Simulation summary

Within r2SCAN, Au$_{2}$Ag$_{8}$Mg (space group C2/m) is found to have a DOS at the Fermi level of 0.26 per eV per atom.
Within r2SCAN, Pt$_{5}$Ba$_{2}$Si (space group I4mm) is found to have a Ba 5d contribution to N(E$_{F}$) in states per eV per Ba atom of 0.17, a Pt 5d contribution to N(E$_{F}$) in states per eV per Pt atom of 0.26 and a Si 3p contribution to N(E$_{F}$) in states per eV per Si atom of 0.38.
Within r2SCAN, AuNa$_{3}$K$_{2}$O$_{4}$ (space group C2/m) is found to have an elastic modulus c$_{11}$ of 65.2 GPa, an elastic modulus c$_{12}$ of 28.8 GPa, an elastic modulus c$_{13}$ of 42.3 GPa, an elastic modulus c$_{22}$ of 88.2 GPa, an elastic modulus c$_{23}$ of 35.2 GPa and an elastic modulus c$_{33}$ of 79.6 GPa.
Cd4MnTe4Se (space group I-4) was studied in r2SCAN+rVV10, where its absolute value of the spin moment μ$_{S}$ at the Mn site (SOC included) equals 4.36 μB.
Within r2SCAN, AuNiLa (space group C2/m) is found to have an elastic modulus c$_{46}$ of -2.0 GPa.
Sc2Cr2Ge2C (space group C2/m) was studied in r2SCAN, where its DOS at the Fermi level equals 0.38 per eV per atom.
Pt$_{3}$Pr$_{7}$ (space group P6$_{3}$mc) was studied in r2SCAN, where its elastic modulus c$_{11}$ equals 81.6 GPa, its elastic modulus c$_{12}$ equals 50.6 GPa, its elastic modulus c$_{13}$ equals 38.5 GPa, its elastic modulus c$_{33}$ equals 69.8 GPa and its elastic modulus c$_{44}$ equals 16.0 GPa.
GaInS$_{2}$ (space group C2/c) was studied in r2SCAN+rVV10, where its incompressibility equals 27 GPa.
Within r2SCAN, Al$_{5}$Ca$_{3}$ (space group P6$_{3}$/mmc) is found to have an absorptive part of the interband relative permittivity at 3 eV of 12 and an absorptive part of the interband relative permittivity at 5 eV of 4.0.
SnGeF$_{6}$ (space group C2/m) was studied in HSE06, where its calculated bandgap energy equals 5.6 eV.
Co$_{2}$NbB$_{2}$ (space group Cmc2$_{1}$) was studied in r2SCAN, where its shortest B–B bond length equals 1.84 Å, its nearest-neighbour bond length d(Co–B) equals 2.04 Å and its nearest-neighbour bond length d(Nb–B) equals 2.47 Å.
LaTlSiSe$_{4}$ (space group P2$_{1}$) was studied in r2SCAN+rVV10, where its enthalpy of formation equals -1.2 eV per atom.
Within r2SCAN, Hf4Cu2S (space group C2/m) is found to have an intensity reflection coefficient at 450 nm of 42 %, an intensity reflection coefficient at 550 nm of 49 %, an intensity reflection coefficient at 633 nm of 52 % and an intensity reflection coefficient at 650 nm of 52 %.
Within r2SCAN+U, PuK$_{5}$F$_{9}$ (space group Cmc2$_{1}$) is found to have an enthalpy of formation of -3.3 eV per atom.
Within r2SCAN, Hf$_{3}$Mg$_{5}$ (space group P4/mmm) is found to have a mean net atomic charge of Mg from Bader analysis of 0.29 e and a mean net atomic charge of Hf from Bader analysis of -0.48 e.
hexagonal TiBaS$_{3}$ (space group P6$_{3}$/mmc) was studied in HSE06, where its calculated bandgap energy equals 0.1 eV. In experiments on it, the band gap is 0.27 eV (lowest infrared absorption edge).